Computed values

Crystal; Symmetry; Case; Method; Result; experimental value
Pb3S2Se; P21/m, monoclinic; (100) surface, slab thickness = 14.6 Å; LAK; EA 3.71 eV; -
Ca2Mg3Au2Ga; Cm, monoclinic; neutral gold-site vacancy (next to 3 Ca, 1 Ga and 5 Mg), 48-atom host supercell, chemical potentials taken from the elemental phases; GGA-PBEsol; formation energy E_f 2.10 eV; -
BaAgTeF; P4/nmm; Mn substituting for Ag, 1 in 8; GGA-PBEsol; energy of substitution 1.31 eV; -
ScMnF5; C2/c, monoclinic; substitutional indium impurity at the manganese site, substitution level 1/4; GGA-PBEsol; "total magnetization of the cell 16 Bohr magnetons; maximum local spin moment 4.247 Bohr magnetons"; -
MnPt5P; P4/mmm; -; HISS; maximum local spin moment 4.526 Bohr magnetons; ordered moment = 3.051 μB (for Mn, 9 K, powder neutron diffraction)
ordered TiIn0.5Ga0.5; P4/mmm, tetragonal; (110) surface, slab thickness = 8.1 Å; GGA-PBEsol; workfunction 4.13 eV; -
AuAg; P-6m2, hexagonal; (11-20) surface, slab thickness = 4.3 Å; WC; workfunction 4.95 eV; -
RbAu2PSe4; I222, orthorhombic; -; LDA; orientationally averaged effective hole mass (harmonic average) 0.713 m_e; -